Q: What does PBEsol give for CrTc2C2 (space group P63/mmc)?
A: The V/N is 10 A^3/atom.

Task: estimate the r2SCAN+U result for PbBiFeTiO6 (space group R3).
Answer: V/N 13 A^3/atom

Task: estimate the r²SCAN result for W3Be4C5 (space group P-6m2).
Answer: V/N 8 A^3/atom

Q: What does PBEsol give for Fe3NiP10Se2 (space group P-1)?
A: The V/N is 15 A^3/atom.

Q: What does r²SCAN give for Zn5GeAs2S4 (space group P-4m2)?
A: The V/N is 21 A^3/atom.

Q: What does r2SCAN+rVV10 give for BaPb2F6 (space group P-3m1)?
A: The V/N is 18 A^3/atom.

Task: estimate the r2SCAN+rVV10 result for RuRh3AgP12 (space group R-3).
Answer: V/N 15 A^3/atom

Task: estimate the r²SCAN result for Ti3Ag7C2 (space group P-3m1).
Answer: V/N 15 A^3/atom

Task: estimate the r²SCAN result for Sr3In4Ga2As6 (space group C2/c).
Answer: V/N 27 A^3/atom

Q: What does r2SCAN+rVV10 give for BaAg2SiTe4 (space group I-42m)?
A: The V/N is 31 A^3/atom.

Task: estimate the r2SCAN+rVV10 result for orthorhombic SiP2 (space group Pnma).
Answer: V/N 21 A^3/atom
In the lab, SiP2 (Pa-3) shows a volume of 15.36 Å³/atom (diffraction).

Task: estimate the r²SCAN result for Rh3Sn2Ge (space group P-6).
Answer: V/N 18 A^3/atom

Task: estimate the r2SCAN+U result for CuBe4AlO6 (space group R-3m).
Answer: V/N 8 A^3/atom

Task: estimate the r²SCAN result for A-type Gd2O3.
Answer: V/N 14 A^3/atom
Experiment gives Gd2O3 (Ia-3) a volume of 15.70 Å³/atom (diffraction).

Q: What does PBEsol give for LaNi2CuZn2 (space group Cmmm)?
A: The V/N is 15 A^3/atom.

Q: What does r²SCAN give for Pt7AsS13 (space group P2/m)?
A: The V/N is 20 A^3/atom.

Task: estimate the r²SCAN result for In7SnO12 (space group R-3).
Answer: V/N 13 A^3/atom

Task: estimate the r²SCAN result for Sm6OsO12 (space group R-3).
Answer: V/N 15 A^3/atom

Q: What does r2SCAN+rVV10 give for Na4AgAu (space group P4/mcc)?
A: The V/N is 25 A^3/atom.

Task: estimate the r2SCANh result for LaCdGaTiO6 (space group Pc).
Answer: V/N 11 A^3/atom

Task: estimate the r2SCAN+U result for MnRhO4 (space group P-421m).
Answer: V/N 10 A^3/atom

Task: estimate the r²SCAN result for NiTe2 (space group Pa-3).
Answer: V/N 23 A^3/atom
Experiment gives NiTe2 (P-3m1) a volume of 22.94 Å³/atom (diffraction).

Task: estimate the r²SCAN result for CaSi2 (space group P63/mmc).
Answer: V/N 21 A^3/atom
In experiments on CaSi2 (P-3m1), the volume is 22.25 Å³/atom (diffraction).

Q: What does r²SCAN give for LaIrB (space group Cmce)?
A: The V/N is 19 A^3/atom.